We ran PBEsol on Ni₂AuCuSn₄ (P2/m) and found that its energy of formation is -0.2 eV/atom.
When PtPbSi (F-43m) is calculated with PBEsol, the energy of formation is -0.1 eV/atom.
We ran PBE on CaPbTi2O6 (P4mm) (-0.75% uniaxial strain along [110]) and found that its hole mass (harmonic mean over directions) is 0.538 m_e, its energy relative to the unstrained cell is 0.287 meV/atom and its uniaxial stress, positive in tension is -0.931 GPa.
We ran PET-OMat-S (machine-learned potential) on SnVS₂Te₂ (P-6m2) (remark: doubtful: it includes the strain energy of another functional's geometry) and found that its energy of formation is -0.2 eV/atom.
When a nanosheet of TaS₂ (under an in-plane biaxial strain of -2%) is calculated with PBE, the density of states within about 0.2 eV of the Fermi level is 0.734 states/eV per atom, the energy relative to the unstrained cell is 13.76 meV/atom and the mean in-plane stress, positive in tension is -3.443 N/m.
When SrPbTiSnO₆ (Pmmm) (constrained to the BaSrTiSnO₆ lattice) is calculated with PW91, the calculated band gap is 2.3 eV.
When Cd₃Zn₃C₂Se₂ (Cmm2) is calculated with PBE, the volume is 19 Å³/atom.
We ran optB86b-vdW on NiO₂ (Cmcm) (constrained to the CuO₂ lattice) and found that its density of states within about 0.2 eV of the Fermi level is 0.628 states/eV per atom.
When LiW2O4 (Fd-3m) (at 6 GPa) is calculated with PBEsol, the lattice constant a is 8.220 Å, the density is 10.49 g/cm³, the mean distance to the nearest neighbour is 1.843 Å, the shortest distance from O to its first shell of neighbours is 1.752 Å, the longest distance from O to its first shell of neighbours is 1.752 Å and the change in volume is -2.849 %.
When Mg₅HgO₆ (C2/m) is calculated with MACE-MPA-0 (machine-learned potential), the shear modulus (Hill average) is 68.78 GPa and the Young's modulus (Hill average) is 177.2 GPa.
When InAlSbAs (Pmm2) is calculated with HSE06, the calculated band gap is 0.7 eV.
When LaScO₃ (R-3c) (constrained to the LaAlO₃ lattice) is calculated with PBEsol, the lowest optical phonon at the zone centre (negative if imaginary) is -127.0 cm⁻¹, the mean electronic relative permittivity is 5.327, the long-wavelength refractive index (mean over directions) is 2.308 and the birefringence (extraordinary less ordinary index) is -0.100. Experiment gives LaScO3 (Pnma) a refractive index of 2.11 (film, ellipsometry at 400 nm).
When cubic K₂SnBr₆ is calculated with LDA, the volume is 30 Å³/atom.
When Ni₃Sb₂PBr (C2) (under uniaxial strain of +2.25% in the [100] direction, other dimensions fixed) is calculated with PBEsol, the mean distance to the nearest neighbour is 2.328 Å, the shortest distance from Br to its first shell of neighbours is 2.349 Å and the longest distance from Br to its first shell of neighbours is 2.418 Å.
We ran rSCAN on PbHgSe₂ (R-3m) (remark: doubtful) and found that its density of states within about 0.2 eV of the Fermi level is 0.095 states/eV per atom.
When SiO₂ (P6₂22) is calculated with Tersoff (force field), the energy relative to the P213 structure is -21.14 meV/atom.
When RhCo₄Ni₂ (R3m) ((0001)-plane biaxial strain: -1.5%) is calculated with PBE, the net moment is 1.2 μB/atom.
We ran PET-OMat-S (machine-learned potential) on Zn₃O₄ (Fd-3m) (remark: without LO-TO splitting) and found that its top optical phonon is 559 cm-1.
When ordered CdS₀.₅Te₀.₅ (P3m1) ((0001)-plane biaxial strain: +3%) is calculated with LDA, the volume is 30 Å³/atom.
We ran PBE on Sc2InGaO6 (R3) (-2.25% biaxial strain in the (10-10) plane) and found that its energy relative to the unstrained cell is 10.12 meV/atom and its mean in-plane stress, positive in tension is -6.043 GPa.
When CsPt₂S₃ (R-3m) is calculated with MACE-MPA-0 (machine-learned potential) (remark: without LO-TO splitting), the top optical phonon is 325 cm-1.
When a sheet of MgAl2H8 (+1% biaxial strain in its plane) is calculated with r2SCAN, the calculated smallest direct gap is 5.380 eV.
When wurtzite AlN (P63mc) (-0.5% uniaxial strain along [0001]) is calculated with PBEsol+D3(BJ), the calculated band gap is 4.2 eV. Experiment gives unstrained AlN (P63mc) a band gap of 6.02 eV (298 K, direct).
We ran GW (G0W0@PBE) on ordered Ge₀.₂₅Si₀.₇₅O₂ (C2/m) and found that its calculated band gap is 6.6 eV.
We ran SevenNet-0 (machine-learned potential) on Hf2NbC3 (P-3m1) and found that its lowest optical phonon at the zone centre (negative if imaginary) is 103.2 cm⁻¹.
When antiferrodistortive SrTiO₃ is calculated with LDA (remark: doubtful: it includes the strain energy of another functional's geometry), the energy of formation is -3.5 eV/atom. Experiment gives SrTiO3 (Pm-3m) a formation enthalpy of -1672.4 kJ/mol (298 K).
When Hg₂ZnTe₃ (C2) is calculated with PBEsol, the lattice constant a is 7.449 Å, the lattice constant b is 4.572 Å, the lattice constant c is 10.05 Å, the density is 8.251 g/cm³, the mean distance to the nearest neighbour is 2.686 Å and the β of the conventional cell is 92.44 °.
When SrCaCd₄Bi₄ (P2/m) ((001)-plane biaxial strain: -3%) is calculated with PBEsol, the longest distance from Bi to its first shell of neighbours is 3.308 Å and the strain normal to the (001) plane is 2.637 %.
When CoSb₃ skutterudite (under uniaxial strain of +1.5% in the [111] direction) is calculated with TPSS, the calculated band gap is 0.2 eV. Measurements on unstrained CoSb3 (skutterudite, Im-3) find a band gap of 0.23 eV.
We ran r2SCAN on Sr₂HfPbO₆ (Fm-3m) (remark: doubtful) and found that its hole mass (harmonic mean over directions) is 1.261 m_e.
We ran PBEsol on PbZnSSe (R3m) and found that its lowest optical phonon at the zone centre (negative if imaginary) is 26.75 cm⁻¹, its mean electronic relative permittivity is 8.049 and its long-wavelength refractive index (mean over directions) is 2.837.
When D022 TaAl3 (I4/mmm) is calculated with r2SCAN (remark: without LO-TO splitting), the top optical phonon is 367 cm-1.